Computed values

Ga2TeSe in P3m1
functional: PBE+D3(BJ)
lowest zone-centre optic mode frequency (negative when imaginary): 20.96 cm^-1

CoNiB (cobalt nickel boride) in #69
functional: r²SCAN
unit-cell parameter a: 4.189 Å
lattice parameter b: 6.938 Å
lattice parameter c: 7.093 Å
mass per unit volume: 8.278 g/cm^3
average nearest-neighbor distance: 2.113 Å
average nearest-neighbor distance around Co (CN = 15): 2.452 Å

ordered AlSe₀.₅S₀.₅ in #187, neutral V_Se, 32-site supercell, all Δμ = 0 relative to the elemental phases
functional: MACE-MPA-0+D3(BJ) (machine-learned potential)
defect formation enthalpy ΔHf: 2.95 eV

YAlInN₃ (yttrium aluminum indium nitride) in #156
functional: GGA-PBEsol
unit-cell parameter a: 3.232 Å
lattice parameter c: 7.783 Å
mass per unit volume: 6.431 g/cm^3
average nearest-neighbor distance: 2.235 Å
smallest interatomic separation: 2.150 Å

(001)-oriented rock-salt InN surface, film 7.1 angstroms in thickness
functional: LDA (VWN)
remark: doubtful: it includes the strain energy of another functional's geometry
specific surface energy: 1.11 J/m^2

TaSe₂ (tantalum selenide) in #194, sheet, 1 layer thick
functional: optB88-vdW
work function φ: 5.56 eV
experiment: TaSe2 (P63/mmc): work function = 5.5 eV (film, 4 layers, in-situ ultraviolet photoemission)

ordered InP₀.₅As₀.₅ in #156, neutral In_P, 36-site supercell, all Δμ = 0 relative to the elemental phases
functional: PET-OMat-S+D3(BJ) (machine-learned potential)
defect formation enthalpy ΔHf: 2.20 eV

Li2AgCd in F-43m
functional: GGA-PBEsol
average volume per atom: 16.8 A^3/atom

(101̄0)-oriented hcp Al surface in #194, film 12.3 angstroms in thickness
functional: GGA-PBEsol
remark: doubtful
N(E) within ~0.2 eV of EF: 0.427 states/eV per atom

Ag in Fm-3m
functional: PET-OMat-S (machine-learned potential)
compression modulus: 87 GPa
experiment: bulk modulus = 100.7 GPa (300 K)

(112̄0)-oriented ZnGeN₂ surface in #160, film 8.0 angstroms in thickness
functional: LDA
ionization energy: 5.82 eV

SnSi₅C₆ in #156, Ga_Si (site 1 of 5), 1/15 substitution
functional: RPBE
remark: doubtful: it includes the strain energy of another functional's geometry
energy of substitution: 1.99 eV

Zr₂Ge₂PCl in #99
functional: rSCAN
remark: doubtful
N(E) within ~0.4 eV of EF: 0.193 states/eV per atom

GeSiO4 in C2
functional: r²SCAN
remark: doubtful: it includes the strain energy of another functional's geometry
ΔHf: -2.33 eV per atom

trigonal Se, neutral V_Se, cell size N_atoms = 27
functional: PBE+D3(BJ)
remark: doubtful: it relaxed to a cell whose proportions differ from the given one's by over 8%
theoretical max. energy gap near EF: 0.248 eV
theoretical ε(lowest unoccupied) − ε(highest occupied): 0.000 eV
experiment: undoped Se (grey (trigonal), P3121): band gap = 1.8 eV

(111)-oriented CaF2-type NiSi₂ surface, film 12.4 angstroms in thickness
functional: GGA-PBE
N(E) within ~0.2 eV of EF: 0.309 states/eV per atom

VTaC₂ (vanadium tantalum carbide) in #123, N_C (next to 4 Ta and 2 V), 1/16 substitution
functional: GGA-PBEsol
unit-cell parameter a: 3.049 Å
lattice parameter c: 4.305 Å
average distance from the impurity site to the 6 nearest atoms: 2.207 Å
lattice volume change on a per-atom basis: -0.188 %

tetradymite-type Bi₂Te₂Se, sheet, 3-layer stack
functional: vdW-DF2
CBM depth below vacuum: 5.01 eV

(111)-oriented Cu3Au-type PtNi₃ surface, film 4.2 angstroms in thickness
functional: GGA-PBE
average nearest-neighbor distance: 2.513 Å
film thickness (nucleus to nucleus): 2.132 Å
smallest interatomic separation: 2.491 Å

InAlGa₂P₄ (indium aluminum gallium phosphide) in #8, (010) face, film 5.9 angstroms in thickness
functional: GGA-PBE
average nearest-neighbor distance: 2.377 Å
film thickness (nucleus to nucleus): 4.526 Å
smallest interatomic separation: 2.322 Å

Sc₃Al₂InN₆ (scandium aluminum indium nitride) in #8
functional: GGA-PBEsol
remark: doubtful
electron band mass: 0.27 m0

ZnSiN2 in P3m1
functional: PET-MAD-S 1.6 (machine-learned potential)
ΔHf: -0.68 eV per atom

WVS₂Se₂ in #187, Bi_Se, 1/8 substitution
functional: GGA-PBE
remark: doubtful: it includes the strain energy of another functional's geometry
energy of substitution: 1.69 eV

rhombohedral BiFeO₃, neutral V_Fe, cell size N_atoms = 30
functional: RPBE
cell spin magnetic moment: 0.000 μB
highest spin magnetic moment among all atomic sites: 3.791 μB

Mg3SSeTe in Imm2, (100) surface, 8.5 Å film
functional: r²SCAN
ionization energy: 5.82 eV

ZrTiW₂N₂ (zirconium titanium tungsten nitride) in #38, (010) face, film 7.0 angstroms in thickness
functional: r²SCAN
remark: doubtful: it includes the strain energy of another functional's geometry
specific surface energy: 2.60 J/m^2

ordered Ga₀.₅Al₀.₅P in #115
functional: PW91
electron band mass: 0.33 m0

Cr3Si-type Nb₃Al
functional: r²SCAN
N(E) within ~0.4 eV of EF: 1.202 states/eV per atom

(112̄0)-oriented ordered In₀.₂₅Ga₀.₇₅Sb surface in #160, film 8.9 angstroms in thickness
functional: GGA-PBE
theoretical E_gap: 0.58 eV
experiment: bulk In0.25Ga0.75Sb (alloy, F-43m): band gap = 0.5 eV (polycrystal, 300 K, electrical and optical)

Mg₅ZnO₆ (magnesium zinc oxide) in #8, neutral V_O (site 2 of 6), cell size N_atoms = 36
functional: HSE
theoretical max. energy gap near EF: 2.315 eV
theoretical ε(lowest unoccupied) − ε(highest occupied): 2.315 eV

(101̄0)-oriented wurtzite AlP surface, film 10.0 angstroms in thickness
functional: revTPSS
remark: doubtful: it includes the strain energy of another functional's geometry
specific surface energy: 0.81 J/m^2

intermetallic MoAl₂ in #65, Cd_Al (site 2 of 3), 1/36 substitution
functional: LDA
remark: doubtful: it includes the strain energy of another functional's geometry
energy of substitution: 1.59 eV